Pr4NS3Cl3 (P63mc): calculated and measured properties

Volume. Calculations give 24.17 Å³/atom with r2SCAN. Experiment gives 23.27 Å³/atom (diffraction).